As measured, InVO4 (Cmcm) has a volume of 13.53 Å³/atom (diffraction). orthorhombic indium vanadate was studied in PBEsol, where its volume per atom equals 13.6 A^3/atom.
Within LDA, Cs2SnCd2Te4 in C2/m is found to have a volume per atom of 35.3 A^3/atom.
Experimentally, Ga2S3 (Cc) has a volume of 21.34 Å³/atom (294 K, diffraction). Within PBEsol, α′-gallium sesquisulfide in Cc, No. 9 is found to have a volume per atom of 21.2 A^3/atom.
Within r²SCAN, CsK2F3 in P-3m1, No. 164 is found to have a volume per atom of 21.4 A^3/atom.
Within OFR2, Al4P3As in P-4m2, No. 115 (+1.6% uniaxial deformation along [100]) is found to have a volume per atom of 21.1 A^3/atom.
Cu2InGaSe4 in I-4, No. 82 was studied in PBEsol, where its volume per atom equals 24.2 A^3/atom.
Within PBEsol, Li2CaMgBrCl5 in P1 is found to have a volume per atom of 21.8 A^3/atom.
Within r²SCAN, Ga4Te3Se3 in P1, No. 1 (at 8 gigapascals) is found to have a volume per atom of 24.3 A^3/atom.
Within PBEsol, YScAg2 in Fm-3m is found to have a volume per atom of 21.2 A^3/atom.
In3AlSb3As in Cm, No. 8 (-1% uniaxial deformation along [100]) was studied in r²SCAN, where its volume per atom equals 31.7 A^3/atom.
Within vdW-DF3-opt2, CaTi2Ga4 in I4/mmm, No. 139 is found to have a volume per atom of 17.5 A^3/atom.
Within r²SCAN, KTlI2 in R3m, No. 160 (+3% uniaxial deformation along [11-20]) is found to have a volume per atom of 45.0 A^3/atom.